With r²SCAN+rVV10, we obtain for CaZnF4 in I41/a a density of 4.03 g/cm³, an energy relative to competing phases of 14 meV/atom and an atomisation energy per atom of 4.68 eV atom⁻¹. With an optimally tuned hybrid (PBE-based, with a spin-orbit correction), we obtain for LiBiS2 in R-3m a calculated difference between the minimum direct gap and the fundamental gap with the optimally tuned hybrid functional of 0.00 eV. Calculations on V5Si3B in P6_3/mcm with r2SCAN yield an E_form of -0.68 eV atom⁻¹. With r²SCAN+U, we obtain for Mg4CdFe3P16O48 in P-1 (remark: the magnetic order is undecided) a magnetic moment of 0.06 μB per atom. With r2SCAN, we obtain for SrPt3ZnB in P6/mmm an E_form of -0.81 eV atom⁻¹. Calculations on LiCu6Al3 in P2_1/m with r2SCAN yield a volume of 12.5 Å^3/atom. Calculations on Pb5Te4Se in I4/mmm with HSE06 yield a calculated smallest valence-to-conduction band separation at the same k-point of 0.86 eV. Calculations on LaFe2Si2 in I4/mmm with r2SCAN yield a shear modulus of 64 GPa and an elastic modulus (E) of 158 GPa. Calculations on B3 zinc monoxide with HSE06+D3 yield an E_form of -1.53 eV atom⁻¹. In experiments on ZnO (wurtzite, P63mc), the formation enthalpy is -350.5 kJ/mol (298.15 K). Calculations on Ca2ZnO3 in Cmc2_1 with r2SCAN yield a density of 3.65 g/cm³, an energy relative to competing phases of 99 meV/atom and an atomisation energy per atom of 4.94 eV atom⁻¹. With an estimate of Ce³⁺'s light (r²SCAN+U ΔSCF and a learned potential's force constants), we obtain for Sr3Lu4O9 in R3 (site: Sr1) a Ce(III) luminescence Stokes shift (est.) of 0.64 eV and an estimated FWHM of each of the two Ce³⁺ emission bands at 300 K of 329 meV. Calculations on the Ar_Ba defect in BaBi2O6 in P-31m with r²SCAN, against HSE06's band edges yield a donor ionization energy of 1.38 eV, an acceptor ionisation energy (EA − EV) of 1.47 eV and a deepest defect transition level, from the nearer of the VBM and CBM of 1.38 eV. Calculations on Cu2InAlSeS3 in P1 with HSE06 with spin-orbit coupling where it matters, averaged at 300 K, over all directions yield a HSE06 mean hole effective mass mh* of 0.90 m0. With r2SCAN, we obtain for Nb2SiC(10-12) surface in P6_3/mmc a surface energy σ of 2.40 J m⁻². Calculations on HfZr3O8 in P-1 with r²SCAN+rVV10 yield an E_form of -3.82 eV atom⁻¹. With r2SCAN, we obtain for Cs2TiAs2O8 in Pnma a magnetic moment of 0.00 μB per atom. With r2SCAN, we obtain for Lu3S4 in I4/mmm a magnetic moment of 0.00 μB per atom. Calculations on HfZrS6 in Pm with HSE06+D3 yield an E_form of -1.42 eV atom⁻¹. With r2SCAN, we obtain for V-phase Nb4Ni4Si7 a shear modulus of 119 GPa and an elastic modulus (E) of 301 GPa. With the study of doping limits (r²SCAN, against HSE06's band edges), we obtain for Li2BaSiSe4 in I-42m a CBM energy minus n-type Fermi-level pinning energy of 0.786 eV and a p-type Fermi level limit above Ev of -0.18 eV. Calculations on natisite-type lithium vanadyl silicate with HSE06 (on a learned potential's structures, which DFT didn't relax again where its forces were small, with any size correction from that potential's own relaxations, and in HSE06's lattice) (remark: here with no correction for the supercell's size) yield a HSE06 diffusion barrier for interstitial copper along the most favourable path of 0.421 eV. Calculations on Gd2MgIr2 in Immm with r2SCAN yield a spin polarization of the current (negative for minority spin) of 0.00 %, a lowest intraband plasma frequency over all polarization directions of 2.84 eV, a plasma frequency maximized over polarization directions of 3.87 eV, a ρλ product of 19.2 10⁻¹⁶ Ω m², a ρλ along the best axis of 14.6 10⁻¹⁶ Ω m² and a highest ρλ among the transport axes of 29.7 10⁻¹⁶ Ω m². Calculations on dilithium metasilicate(100) surface in Cmc2_1 with r²SCAN+rVV10 yield a valence band maximum below the vacuum level of 6.16 eV. Calculations on TiNb2C3 in Immm with r2SCAN yield a magnetic moment of 0.00 μB per atom.